RhCu2Al3 (P-3m1), neutral N in an interstitial position (N_i), 36-atom simulation cell by hybrid DFT (HSE06) → mean density of states in a window of roughly ±0.4 eV centred on EF 0.217 states/eV per atom
Zr3Si2 (P4/mbm) by DFT (PBEsol) → cell volume per atom 18.2 A^3/atom
Ca3RhZn3 (P-1), neutral Ca vacancy (7-fold site), 28-atom cell by DFT (PBEsol) → mean density of states in a window of roughly ±0.4 eV centred on EF 0.549 states/eV per atom
LaYGa2Al2 (P-3m1), (11-20)-oriented surface, 8.6-Å-thick slab by rMS-RPBEl → mean density of states in a window of roughly ±0.2 eV centred on EF 0.559 states/eV per atom
LiCuIn2Se4 (I-42m) by hybrid DFT (HSE06) → theoretical maximum bandgap in the neighbourhood of the Fermi energy 1.340 eV, theoretical E_LUMO − E_HOMO 1.340 eV [experiment: LiCuIn2Se4 (alloy, I-42d): band gap = 1.5 eV]
Mg4LaGa3 (P4/mmm), neutral Ga-site vacancy (V_Ga) (8-fold site), 32-atom supercell, elemental reference states by hybrid DFT (HSE06) (remark: doubtful: it includes the strain energy of another functional's geometry) → defect formation energy 1.21 eV
In3Al2P4As (C2), (100)-oriented surface, 18.2-Å-thick slab by mTASK → electron affinity (EA) 3.37 eV
MgHg2Te3 (Imm2), (010)-oriented surface, 13.8-Å-thick slab by DFT (LDA) (remark: doubtful: it includes the strain energy of another functional's geometry) → surface energy per unit area 0.25 J/m2
CaAuAl (P4/nmm) by r2SCAN+SOC → cell volume per atom 22.0 A^3/atom
Zr8C3N5 (Cm) by DFT (PBEsol) → mean density of states in a window of roughly ±0.4 eV centred on EF 0.260 states/eV per atom
perovskite RbUO3 by DFT (r2SCAN) → maximum local spin moment 0.889 μB [experiment: ordered moment = 0.2 μB (for U, roughly, at a low temperature, by neutron diffraction, on a powder)]
NbRhPt3 (Cmcm) by r2SCAN-L → mean density of states in a window of roughly ±0.2 eV centred on EF 0.804 states/eV per atom
TiIrCuAl (F-43m) by DFT (PBEsol) → cell volume per atom 13.8 A^3/atom
WRhPt3Ni (Cmcm), (010)-oriented surface, 14.0-Å-thick slab by AM05 (remark: doubtful: it includes the strain energy of another functional's geometry) → surface energy per unit area 1.84 J/m2
Ni2AgSi (P4/mmm), (110)-oriented surface, 7.7-Å-thick slab by DFT (r2SCAN) → theoretical band gap 0.00 eV
TiMo2RuN4 (P-3m1) by PET-MAD-S 1.6 (machine-learned potential) → wavenumber of the lowest-lying optical phonon at the Brillouin zone centre (negative if imaginary) 116.8 cm-1